- Ga3As2Sb (space group P3m1), on the lattice of In3As2Sb: SevenNet-l3i5 (machine-learned potential) bulk modulus 19 GPa
- alpha-magnesium chloride: LDA volume 20.5 Å³ per atom [observed: volume 21.88 Å³/atom (diffraction)]